Calculated properties

compound  space group  system  theory  remark  result  experiment
Sn2Mn3Ge3As6  I-4  -  DFT-PBE  -  average volume per atom 21.2 Å3/atom  -
cadmium zinc telluride (CdZn3Te4)  P-43m  -  MACE-MPA-0 (machine-learned potential)  -  ΔEf -0.49 eV/atom  -
TiTa8AlC6  P-6m2  -  RPBE  -  magnetic moment per atom 0.04 μ_B/atom  -
GeSiO4  P-421m  +1.5% strain applied along the [001] axis  GW (G0W0@PBE)  -  calculated minimum direct band gap 5.277 eV  -
GaAgSSe  C2  ordered variant in C2  PET-OMAD-S (machine-learned potential)  -  ΔEf -0.46 eV/atom  -
lithium silver oxide (LiAg3O2)  Ibam  (001) in-plane biaxial strain of +2.25%  DFT-PBEsol  -  unit-cell parameter a 6.054 angstrom; length of lattice vector b 10.02 angstrom; lattice parameter c 5.557 angstrom; density 7.143 g cm⁻³; mean nearest-neighbor separation 2.075 angstrom; min. Ag–1NN distance 2.111 angstrom  LiAg3O2 (Ibam): a = 5.974, b = 9.945, c = 5.694 Å (diffraction, on the paper's own axes); unstrained LiAg3O2 (Ibam): density = 7.04 g/cm³
GaB3N2As2  R3m  -  vdW-DF-C09  -  DOS within ~0.2 eV of EF 0.022 states/eV per atom  -
scandium indium oxide (ScInO3)  R3c  cell parameters taken from ScBiO3  DFT-PBE  doubtful  mean nearest-neighbor separation 2.198 angstrom  -